Computed values

Crystal	Space group	System	Theory	Remark	Result	measured
In2GaAl4P7	Imm2	(001) biaxial strain, ε = -1%	MACE-MPA-0 (machine-learned potential)	-	V/N 22.1 Å³/atom	-
Ti2Nb3N5	R-3m	(11-20) biaxial strain, ε = +1%	DFT (PBE)	-	calculated electronic band gap 0.00 eV	-
CaLa2TiO6	P2_1/c	-	DFT (PBEsol)	doubtful: the differences between the cells may be largely numerical noise or rounding	effective mass of electrons 1.68 m_e	-
LiO4Br	-	2D sheet	DFT-LDA	-	VBM depth below vacuum 8.38 eV	-
TiGeO4	Cmmm	-	SCAN	-	heat of formation -2.62 eV per atom	-
SiTi	I-4m2	at the lattice parameters of SiSn	DFT-LDA	-	density of states within about 0.2 eV of the Fermi energy 0.517 states/eV per atom; average vF 3.168 10⁵ m/s	-
Al4PSb2As	Pm	-	DFT (PBEsol)	-	bulk modulus B 64 GPa	-
Na2GeO3 (sodium germanate)	Cmc2_1	(001) biaxial strain, ε = +1.5%	r2SCAN meta-GGA	-	unit-cell parameter a 11.02 Å; b 6.301 Å; lattice parameter c 4.831 Å; density ρ 3.300 g cm⁻³; mean nearest-neighbour distance 1.942 Å; shortest center-to-vertex distance in the Ge coordination polyhedron 1.730 Å	Na2GeO3 (Cmc21): a = 10.845, b = 6.224, c = 4.918 Å (diffraction, on the paper's own axes); unstrained Na2GeO3 (Cmc21): density = 3.31 g/cm³ (295 K)
FeCoPt2	Cmmm	+4.5% shear strain between [001] and [010]	EAM (force field)	-	E_strain 7.540 meV atom⁻¹; shear stress 4.180 GPa	-
Ge3SiO8	R-3	(0001) biaxial strain, ε = +1.2%	DFT (PBEsol)	-	E_strain 3.985 meV atom⁻¹; average of the two in-plane principal stresses (tension taken as positive) 6.691 GPa	-
ScAl2B5As8	Cm	-	r2SCAN meta-GGA	-	density ρ 4.531 g cm⁻³; mean nearest-neighbour distance 2.182 Å; unit-cell parameter a 12.41 Å; b 7.330 Å; lattice parameter c 6.524 Å; β angle of the conventional unit cell 111.8 deg	-
BaAl2RuO6	R32	-	MACE-MPA-0 (machine-learned potential)	-	heat of formation -2.08 eV per atom	-
Cu2AlGaO4	P-3m1	-	DFT (PBE)	-	V/N 10.8 Å³/atom	-
Mn3O2F4	Pmn2_1	-	RPBE	-	net spin moment 1.44 Bohr magnetons per atom	-
Cs2CuPBr6	P4/mmm	-	SevenNet-l3i5 (machine-learned potential)	-	heat of formation -0.95 eV per atom	-
CrI2 (chromium diiodide)	-	2D sheet	HSE06 hybrid DFT	-	electron affinity 3.72 eV	-